First-principles data

CdZn5SSe5 (space group Cm), neutral Zn_i defect, 36-atom cell / HSE06 / computed largest spacing between adjacent energy levels near the Fermi level: 0.788 eV / computed HOMO-LUMO energy gap ΔE_HL: 0.435 eV
orthorhombic SrZrO3 (space group Pnma), Ta_Zr defect, 1 in 8 / HSE06 (remark: doubtful: it includes the strain energy of another functional's geometry) / energy of substitution: 3.04 eV
Ag2AlF5 (space group Immm) / AM05 / electron band mass: 0.53 m_0
Ag5Cu3 (space group I4mm), (100) facet, 9.9 Å film / HSE06 / DOS within ~0.2 eV of E_F: 0.234 states/eV per atom
ordered In0.25Ga0.75N (space group I-42m), (100) facet, 11.6 Å film / HISS / computed energy band gap: 1.94 eV; vs observed: In0.25Ga0.75N (alloy, P63mc): band gap = 2.55 eV (film, 105 nm, 295 K, optical transmission)
Ni4Zn3Ge (space group Fmmm) / r2SCAN / volume: 11.7 Å³/atom
MnAu8Cu2 (space group C2/m), (110) facet, 7.7 Å film / r2SCAN / net spin moment: 0.42 μ_B/atom
Ti5Mo3 (space group P4/mmm), (110) facet, 6.7 Å film / r2SCAN / DOS within ~0.2 eV of E_F: 1.520 states/eV per atom